First-principles data

[HSE06+D3(BJ)] In2Ga2TeS5 (Cm): calculated band-gap energy = 1.84 eV
[HSE] tetragonal ordered Hf1.5Ti0.5Pd (P4mm) (remark: without LO-TO splitting): highest Γ-point phonon frequency = 260 cm^-1
[r²SCAN] HgSnSe (Cmme), +1% biaxial strain in the (001) plane: calculated band-gap energy = 0.00 eV
[LDA] orthorhombic InAl2PAs2 (Imm2), at 2 GPa: cell volume per atom = 22.4 Å^3/atom
[PET-OMat-S (machine-learned potential)] RuO2 (P42/mnm), -0.75% biaxial strain in the (001) plane (remark: without LO-TO splitting): highest Γ-point phonon frequency = 693 cm^-1 [measured: unstrained RuO2 (rutile, P42/mnm): highest zone-centre phonon = 716 cm⁻¹ (single crystal, B2g, highest of Raman-active modes only, Raman scattering)]
[GGA-PBEsol] wurtzite-derived Zn2PN3, +2% uniaxial strain along [100], other dimensions held: calculated band-gap energy = 2.56 eV [measured: unstrained Zn2PN3 (Cmc21): band gap = 4.2 eV (powder, N K-edge X-ray emission and absorption spectroscopy)]
[GGA-PBEsol] tetragonal ScTiAu2 (P4/mmm): longitudinal sound velocity vl (polycrystalline) = 3.975 km s⁻¹, transverse elastic wave velocity in the polycrystal = 1.754 km s⁻¹, θD from the mean sound velocity = 225.8 K
[GGA-PBEsol] cubic K2HfNbO6 (Fm-3m): cell volume per atom = 13.3 Å^3/atom